First-principles data

tetragonal LaLuAl$_2$O$_6$ in I$\bar{4}$2m, tetragonal, +2.4% biaxial strain in the (100) plane, other dimensions held
functional: GGA-PBEsol
hole effective mass (harmonic mean over directions): 0.953 m_0
mean in-plane stress σ$_∥$ (positive = tensile): 11.04 GPa

CuAu-type NiPt
functional: r²SCAN
density of states within about 0.2 eV of the Fermi energy: 1.007 states/eV per atom
⟨v$_F$⟩: 4.275 10⁵ m/s
spin polarisation in the vicinity of the Fermi level: -62.18 %
max. atomic spin moment m$_s$: 0.963 μ_B
measured: Ni0.5Pt0.5 (alloy, Fm-3m): ordered moment 0.28 μB (for Ni, magnetic diffuse neutron scattering)

Pd
functional: SevenNet-0 (machine-learned potential)
polycrystalline shear modulus in the Voigt-Reuss-Hill approximation: 44.51 GPa
modulus of elasticity (Hill average): 122.5 GPa
C11: 192.3 GPa
C12: 150.1 GPa
C44: 72.93 GPa
measured: shear modulus 44 GPa (fcc), Young's modulus 112 GPa (in tension), C11 227 GPa (cubic, single crystal, 298 K, adiabatic), C12 176.1 GPa (0 K, low-temperature limit), C44 71.2 GPa (0 K, low-temperature limit)

hexagonal H$_2$CdO$_2$
functional: LDA
mean atomic volume: 9 Å3/atom
measured: H2CdO2 (Cm): volume 9.85 Å³/atom (diffraction)

orthorhombic ordered Hf$_{0.25}$Ti$_{0.75}$Si in Pmmm, orthorhombic, +3% biaxial strain in the (010) plane
functional: GGA-PBE
longest Ti bond length in the first coordination shell: 2.904 angstrom
strain along the (010) plane normal: -4.806 %

rutile SnO2 in P42/mnm, +1.2% biaxial strain in the (110) plane
functional: GGA-PBEsol
ΔE vs. the undeformed cell: 5.400 meV/atom
mean in-plane stress σ$_∥$ (positive = tensile): 5.751 GPa

tetragonal RuIrO$_4$ in P$\bar{4}$2$_1$m, tetragonal, -3% biaxial strain in the (110) plane
functional: r²SCAN
theoretical bandgap energy: 0.0 eV

tetragonal ordered Zr$_{0.5}$Ti$_{0.5}$N in P4/mmm, tetragonal
functional: RPBE
density of states within about 0.2 eV of the Fermi energy: 0.436 states/eV per atom
⟨v$_F$⟩: 7.065 10⁵ m/s